DFT results

MnFe2Ni5 in C222, +3% biaxial strain in the (001) plane by PBEsol => mean atomic volume 11.3 Å3/atom
4H-silicon carbide, -2.4% (0001) biaxial strain by PBE => mean atomic volume 10.1 Å3/atom; vs measured: unstrained SiC (R3m): volume 10.35 Å³/atom (diffraction)
tetragonal Ag$_6$Mg in No. 139 by EAM (force field) => mean atomic volume 17.8 Å3/atom
trigonal ordered In$_{0.5}$Al$_{1.5}$BN$_3$ in No. 156 by PET-MAD-S 1.6 (machine-learned potential) => mean atomic volume 9.8 Å3/atom
rhombohedral ZnMnTe$_2$ in No. 160 by PBEsol (remark: not the ground state) => mean atomic volume 29.2 Å3/atom
hexagonal CO$_2$ (carbon dioxide) in No. 180 by SevenNet-0 (machine-learned potential) => mean atomic volume 8.3 Å3/atom; vs measured: CO2 (Pa-3): volume 14.82 Å³/atom (150 K, diffraction)
trigonal Ge$_2$V$_2$Te$_5$ in No. 164, -0.5% (0001) biaxial strain by rVV10 => mean atomic volume 27.0 Å3/atom
trigonal CuInCo in No. 156 by MACE-MPA-0 (machine-learned potential) => mean atomic volume 15.3 Å3/atom
orthorhombic WZrC$_2$ in No. 25 by r²SCAN => mean atomic volume 11.9 Å3/atom
W3Mo5N8 in P-3m1, -3% biaxial strain in the (0001) plane by PBEsol => mean atomic volume 9.5 Å3/atom
RuSn2 in I4/mcm, at 10 GPa by PBEsol => mean atomic volume 18.1 Å3/atom; vs measured: RuSn2 (I4/mcm) at ambient pressure: volume 19.37 Å³/atom (diffraction)
rhombohedral ordered InP$_{0.2}$As$_{0.8}$ in No. 160 by PBEsol => mean atomic volume 27.6 Å3/atom
cubic SnC (tin carbide) in No. 225 by LDA => mean atomic volume 13.0 Å3/atom
orthorhombic AlFeCo$_2$ in No. 65 by EAM (force field) => mean atomic volume 12.1 Å3/atom
bcc sodium by PBEsol => mean atomic volume 35.8 Å3/atom; vs measured: volume 39.49 Å³/atom (293 K, diffraction)
stannite Cu2ZnSiTe4 in I-42m by PBEsol => mean atomic volume 26.1 Å3/atom